First-principles data

rhombohedral RbAsF6 [R-3]; hybrid DFT (HSE06); theoretical band gap: 7.7 eV
monoclinic Ga5Al3N8 [Cm], Cm atomic arrangement with 50% mixed pairs; HSE06@PBE; theoretical band gap: 4.0 eV
ZrTi2SnS8, nanosheet, biaxially strained in plane by +1%; PBEsol+SOC; theoretical band gap: 0.4 eV
trigonal Cu2Al3 [P-3m1], -1.6% isotropic strain within the (0001) plane; DFT (LDA); theoretical band gap: 0.0 eV
InSe, nanosheet; PBE0@PBE; theoretical band gap: 2.7 eV
YCdInO4 [R3m], at 7.5 GPa; WC; theoretical band gap: 1.1 eV
hexagonal Pb3Si3N8 [P-6]; rev-vdW-DF2 (remark: doubtful: the gap is so narrow that the bands may be crossed or inverted); theoretical band gap: 0.1 eV
monoclinic RuIr3Si8 [C2/m], same cell size and shape as RuCo3Si8; DFT (PBE); theoretical band gap: 0.0 eV
cubic PbTiO3 [Pm-3m], started as Pmmm; TPSS; theoretical band gap: 1.6 eV
trigonal MgZnSe2 [P3m1]; GW (G0W0@PBE); theoretical band gap: 2.9 eV
orthorhombic Ti2SiGeO8 [Immm], +1.5% isotropic strain within the (001) plane; DFT (r2SCAN); theoretical band gap: 1.6 eV
D022 TaAl3 [I4/mmm]; revPBE; theoretical band gap: 0.0 eV; vs experiment: band gap = 0 eV (metallic, no gap)
CdPbO2 [P4mm]; GW (G0W0@PBE); theoretical band gap: 2.3 eV
tetragonal La2RuAlO6 [I4/m], +1% isotropic strain within the (001) plane; DFT (PBE); theoretical band gap: 0.0 eV
monoclinic In4BrClI2 [Cm], under an applied pressure of 0.5 GPa; hybrid DFT (HSE06); theoretical band gap: 1.2 eV
wurtzite SiGe [P6_3mc], +3% isotropic strain within the (0001) plane; DFT (PBE); theoretical band gap: 0.0 eV; vs experiment: Si0.5Ge0.5 (alloy, amorphous): optical gap = 1.43 eV (film, hydrogenated a-Si,Ge:H, about 50 at.% Ge, magnetron sputtered, Tauc plot)
monoclinic ZnSnF6 [Pm], +1% isotropic strain within the (100) plane; r²SCAN+D3(BJ)-ATM; theoretical band gap: 2.5 eV
rock-salt ZrN [Fm-3m], +1.5% biaxial strain in the (110) plane; DFT (LDA); theoretical band gap: 0.0 eV; vs experiment: unstrained ZrN (Fm-3m): band gap = 0 eV (a metal, no gap)
rock-salt PbSe [Fm-3m]; hybrid DFT (HSE06); theoretical band gap: 0.7 eV; vs experiment: band gap = 0.18 eV (rocksalt, 82 K, optical absorption)
tetragonal Sc4AlN5 [I4/mmm], under uniaxial strain of +1% in the [100] direction; PBE+rVV10L (remark: doubtful: the gap is so narrow that the bands may be crossed or inverted); theoretical band gap: 0.0 eV
K2ClBr [P4mm]; HSEsol; theoretical band gap: 5.1 eV
trigonal GaAlN2 [P3m1], under uniaxial strain of +1% in the [1-100] direction; HSE06@PBE; theoretical band gap: 4.1 eV
orthorhombic Ba2SrTi3O9 [Cmmm], under uniaxial strain of +2.4% in the [100] direction; AM05; theoretical band gap: 1.6 eV
monoclinic Ni2GeSi [P2_1/m], under an applied pressure of 7.5 GPa; DFT (PBE); theoretical band gap: 0.0 eV
tetragonal Rb2SiBrI5 [I4mm]; DFT (LDA); theoretical band gap: 0.0 eV
cubic PbSnO3 [Pm-3m], same cell size and shape as PbTiO3; DFT (r2SCAN); theoretical band gap: 3.5 eV; vs experiment: unstrained PbSnO3 (Fd-3m): band gap = 2.8 eV (powder, UV-vis diffuse reflectance)
hexagonal ZnTe [P6_3mc], under uniaxial strain of -0.5% in the [0001] direction; r²SCANh; theoretical band gap: 2.6 eV; vs experiment: unstrained ZnTe (F-43m): band gap = 2.26 eV (bulk)
orthorhombic ZrGeO4 [Cmmm], same cell size and shape as TiGeO4; DFT (PBEsol); theoretical band gap: 1.7 eV
hexagonal Zn2InGaO5 [P6_3/mmc], +3% isotropic strain within the (0001) plane; HSE06@PBE; theoretical band gap: 2.8 eV; vs experiment: unstrained Zn2InGaO5 (P63/mmc): band gap = 3.16 eV (powder, diffuse reflectance)
Ga3P2As [Imm2], +1.2% uniaxial strain along [001]; HSE06@PBE; theoretical band gap: 1.8 eV
alpha-Si3N4, -1% isotropic strain within the (0001) plane; PBE+D2; theoretical band gap: 4.8 eV; vs experiment: unstrained Si3N4 (P31c): optical gap = 5.6 eV (powder, diffuse reflectance edge)
Ga2AlBN4 [Pm], -1% biaxial strain in the (001) plane; GW (G0W0@PBE); theoretical band gap: 3.7 eV